Calculated properties

At the PET-OMat-S (machine-learned potential) level, tetragonal YCo<sub>2</sub>Sb<sub>2</sub> [I4/mmm] shows a volume per atom of 19.5 Å3/atom. At the DFT (PBEsol) level, orthorhombic TiMnPdCd [Pmmm] (under biaxial strain of +1.5% in the (010) plane) (remark: doubtful) shows an a of 3.609 Å, a b lattice parameter of 3.954 Å, a cell length c of 4.299 Å, a ρ of 8.703 g cm⁻³, a nearest-neighbor distance averaged over all atoms of 2.677 Å and a minimum distance from Ti to its nearest neighbors of 2.677 Å. At the revTPSS level, tetragonal YAg<sub>2</sub>Al<sub>2</sub> [I4/mmm] shows a mean density of states in a window of roughly ±0.2 eV centred on E<sub>F</sub> of 0.517 states/eV per atom. At the HSE06 hybrid DFT level, ZrCu4Cd [F-43m] shows a calculated energy band gap of 0.00 eV. According to r2SCAN meta-GGA, orthorhombic Sr<sub>2</sub>Cr<sub>2</sub>O<sub>5</sub> [Pmmm] (ferromagnetic (001) sheets with alternating magnetization) (remark: doubtful: the run may have ended in a false, metastable or unconverged electronic or spin state) has a total energy with respect to the ferromagnetically initialized calculation of -100.2 meV per Cr atom. According to rMS-RPBEl, orthorhombic ordered In<sub>0.5</sub>Al<sub>0.5</sub>P<sub>0.25</sub>As<sub>0.75</sub> [Cmmm] has a volume per atom of 20.4 Å3/atom. At the r2SCAN meta-GGA level, monoclinic BaV<sub>3</sub>O<sub>8</sub> [C2/m] (under biaxial strain of +2% in the (001) plane) shows a volume per atom of 15.5 Å3/atom. At the PET-MAD-S 1.6 (machine-learned potential) level, NbSn2 [I4/mcm] shows an E<sub>form</sub> of -0.06 eV per atom. According to DFT (PBEsol), tetragonal CuFe<sub>4</sub>AlTe<sub>8</sub> [P-42m] (remark: not the ground state) has a volume per atom of 25.9 Å3/atom. At the DFT (PBEsol) level, CsRbAs2O5 [P1] shows an E<sub>form</sub> of -1.58 eV per atom. According to DFT (PBEsol), Cu6Hf2TaAs6 [P-31m] has a volume per atom of 16.3 Å3/atom. According to r2SCAN meta-GGA, hexagonal Cu<sub>2</sub>SnSb [P-6m2] has a volume per atom of 19.0 Å3/atom. At the LAK level, cubic IrRu<sub>7</sub> [Fm-3m] ([110]–[001] shear strain: +2.25%) shows a mean density of states in a window of roughly ±0.2 eV centred on E<sub>F</sub> of 0.965 states/eV per atom. At the BEEF-vdW level, orthorhombic SrMg<sub>2</sub>Cu [Cmcm] (remark: doubtful: the k-mesh, or the interpolation on it, may be too coarse) shows a mean density of states in a window of roughly ±0.2 eV centred on E<sub>F</sub> of 0.554 states/eV per atom. At the PET-OMat-S (machine-learned potential) level, orthorhombic Ti<sub>2</sub>ZrPd<sub>4</sub>Ge<sub>2</sub>Si<sub>2</sub> [Immm] shows a volume per atom of 15.9 Å3/atom. At the r2SCAN meta-GGA level, rock-salt CaO [Fm-3m] (-2.4% uniaxial strain along [110]) shows a volume per atom of 13.6 Å3/atom. In experiments on unstrained CaO (Fm-3m), the volume is 13.91 Å³/atom (diffraction). At the r2SCAN meta-GGA level, hexagonal U<sub>2</sub>Co<sub>3</sub>Si [P6<sub>3</sub>/mmc] (under biaxial strain of +1.2% in the (0001) plane) shows a mean density of states in a window of roughly ±0.4 eV centred on E<sub>F</sub> of 0.966 states/eV per atom, a spin polarization near E<sub>F</sub> of 22.87 % and a largest on-site spin moment of 1.023 μ_B. At the r2SCAN meta-GGA level, LaAuSbBi [Pmm2] (-1% uniaxial strain along [001]) shows a longest center-to-vertex distance in the Bi coordination polyhedron of 3.491 Å and a mean transverse normal strain of 0.380 %. At the r2SCAN meta-GGA level, hexagonal cadmium selenide [P6<sub>3</sub>/mmc] shows a bulk modulus B<sub>0</sub> of 70 GPa. In experiments on CdSe (P63mc), the bulk modulus is 55 GPa. At the DFT (PBEsol) level, cubic Y<sub>3</sub>FeIn [Pm-3m] shows an E<sub>form</sub> of -0.08 eV per atom. According to rev-vdW-DF2, trigonal Ca<sub>2</sub>Al<sub>2</sub>Te<sub>5</sub> [P-3m1] has a volume per atom of 32.8 Å3/atom. At the r2SCAN meta-GGA level, monoclinic KLiZn<sub>3</sub>O<sub>4</sub> [Cm] (under biaxial strain of +1.5% in the (001) plane) shows a hole eff. mass (directional harmonic avg.) of 1.052 m0, an energy relative to the unstrained structure of 2.115 meV atom⁻¹ and a half-trace of the in-plane stress tensor (compression negative) of 1.928 GPa. At the MACE-MPA-0 (machine-learned potential) level, cubic LiZrCoSi [F-43m] shows a volume per atom of 13.2 Å3/atom. According to SG4, tetragonal HgSnSTe [I-4m2] has an E<sub>form</sub> of -0.18 eV per atom.